Computed values

- CrMoO3 [R-3c]: r²SCAN ΔEf -1.8 eV per atom
- C8H9NOS [#2], at 4.5 gigapascals: HSE06+D3 calculated band-gap energy 4.3 eV
- Fr4AgBr3 [#65]: GGA-PBEsol hole effective mass mh* harmonically averaged over directions 1.293 m_0, isotropic shear modulus μ (Hill approximation) 4.76 GPa, VRH-averaged elastic modulus E 12.42 GPa, optical transition energy (median) 6.623 eV, ν_VRH 0.306
- Pd2Au3NiIn3 [#189], at 5 gigapascals: r²SCAN D(E) averaged from about 0.2 eV below to about 0.2 eV above EF 0.361 states/eV per atom
- NaRuS2 [#164]: revTPSS D(E) averaged from about 0.2 eV below to about 0.2 eV above EF 1.069 states/eV per atom, average electron speed at the Fermi level 1.928 10⁵ m/s
- AlTe2 [#2]: HSE06+D3 volume 34 Å3/atom
- BaPdNiAl5 [#44]: r²SCAN ΔEf -0.6 eV per atom
- Au2Pb3 [P63/mmc]: LAK D(E) averaged from about 0.2 eV below to about 0.2 eV above EF 0.470 states/eV per atom
- Au6BBi2 [Fm-3m]: LAK calculated band-gap energy 0.0 eV
- AlH3 [R-3c]: vdW-DF-C09 average electron effective mass 0.31 m_0
- CoAu5 [#12]: N12 magnetization M 0.3 μB/atom
- Ir2Rh4Al3Ga3 [#47], +0.8% [100] uniaxial strain: r²SCAN a-axis length 3.021 angstrom, b 5.964 angstrom, c lattice constant 8.967 angstrom, crystallographic density Dx 11.16 g/cc, mean NN distance 2.590 angstrom, minimum first-shell distance around Al 2.586 angstrom
- Pb4SSe3 [R-3m], on the lattice of Ba4SSe3: HSE06 calculated lowest direct bandgap 1.388 eV
- rhombohedral LaGaO3 [R-3c]: HSE06+BSE RI at 589 nm (incl. excitons) 2.178
- ScMnCl5 [#15]: r²SCAN calculated band-gap energy 3.0 eV
- Fe2Pt2PdNi2 [#12], -0.5% [001] uniaxial strain: BEEF-vdW magnetization M 1.2 μB/atom
- tetragonal silicon disulfide [#122]: GGA-PBEsol volume 22 Å3/atom; vs experimental value: volume 21.34 Å³/atom (diffraction)
- Sr2W3O8 [C2/m], on the lattice of Sr2V3O8: LDA (remark: doubtful: a missing or small moment may come from starting with too little spin, or none) D(E) averaged from about 0.4 eV below to about 0.4 eV above EF 0.462 states/eV per atom
- LaFeO3 (lanthanum ferrite) [#74]: r²SCAN calculated band-gap energy 0.0 eV
- M'-type yttrium tantalate, +1.2% [100]/[010] shear strain: GGA-PBEsol total energy per atom referenced to zero strain 0.397 meV atom⁻¹, shearing stress 0.876 GPa
- In2Ga2SeTe3 [R3m], -1.2% biaxial strain in the (0001) plane: GGA-PBEsol (remark: doubtful) D(E) averaged from about 0.2 eV below to about 0.2 eV above EF 0.366 states/eV per atom, total energy per atom referenced to zero strain 1.619 meV atom⁻¹
- thiospinel NiRh2S4: MS-PBEl volume 16 Å3/atom
- Mg2Sc6O [#225], biaxially strained by -1.5% in the (110) plane: GGA-PBEsol volume 20 Å3/atom
- C38H40Cl6N6O2S2 [#2]: LDA (remark: doubtful: the cell isn't fully relaxed) volume 10 Å3/atom; vs experimental value: volume 11.05 Å³/atom (173 K, diffraction)
- MgHgZnS3 [#156]: LDA ΔEf -0.9 eV per atom
- Mn2Cu9Sb [#123], at 1.5 gigapascals: LDA D(E) averaged from about 0.4 eV below to about 0.4 eV above EF 0.601 states/eV per atom, spin polarization around the Fermi energy -46.69 %, maximum local spin moment 3.385 μ_B
- Pb5SO8 [P21/c], -2% biaxial strain in the (001) plane: PET-OMAD-S (machine-learned potential) total energy per atom referenced to zero strain 2.590 meV atom⁻¹, average in-plane normal stress (+ tensile, − compressive) -1.237 GPa
- SrIr2P2 [#139], -3% [110] uniaxial strain: GGA-PBEsol volume 18 Å3/atom
- CaPS3 [R-3], +4.5% uniaxial strain along [1-100]: r2SCAN+D3(BJ) total energy per atom referenced to zero strain 8.718 meV atom⁻¹, longitudinal stress in uniaxial tension (+) or compression (−) 2.683 GPa
- AlBN2 [P-4m2], -3% biaxial strain in the (110) plane: GGA-PBEsol volume 8 Å3/atom
- KClF6 [#166], biaxially strained by -0.8% in the (11-20) plane: r²SCAN calculated lowest direct bandgap 3.384 eV
- C10H8N2 [#14], +1% [001] uniaxial strain: rVV10 average electron effective mass 4.55 m_0